Calculations on HfVO4 (space group P-4m2) (at 20 GPa) with rSCAN yield a maximum local spin moment of 1.083 μ_B.
With DFT-PBE, we obtain for theta-TaN a B0 of 336 GPa. In the lab, it shows a bulk modulus of 369 GPa (powder, synchrotron XRD in a diamond anvil cell to 41 GPa).
With DFT-PBEsol, we obtain for SnGe5N8 (space group Pm) a calculated lowest direct bandgap of 1.565 eV.
With DFT-PBEsol, we obtain for orthorhombic PbCd2BeSe4 (space group Pmm2, orthorhombic) a direction-averaged hole mass mh (harmonic mean) of 0.417 mₑ.
Calculations on orthorhombic Pb3Si5Ge8 (space group Pmm2, orthorhombic) (cell parameters taken from Sn3Si5Ge8) with DFT-PBE yield a mean nearest-neighbour (NN) spacing of 2.482 Å and an average Pb-site bond length (4 nearest neighbors) of 2.670 Å.
With DFT-r2SCAN, we obtain for hexagonal Sn2InCo (space group P-6m2, hexagonal) a ρ of 7.790 g/cm^3, a mean nearest-neighbour (NN) spacing of 2.639 Å, an a-axis lattice constant of 4.250 Å, a c-axis length of 11.21 Å and an average Co-site bond length (8 nearest neighbors) of 2.633 Å.
With DFT-PBE, we obtain for tetragonal Fe3WSr4O12 (space group P4/mmm, tetragonal) an average DOS within approximately ±0.4 eV of the Fermi level of 0.273 states/eV per atom, a spin polarization around the Fermi energy of -35.37 % and a maximum local spin moment of 3.379 μ_B.
Calculations on orthorhombic Ti6TaHfSi8 (space group Pmm2, orthorhombic) with DFT-PBEsol yield a V/N of 15 Å^3/atom.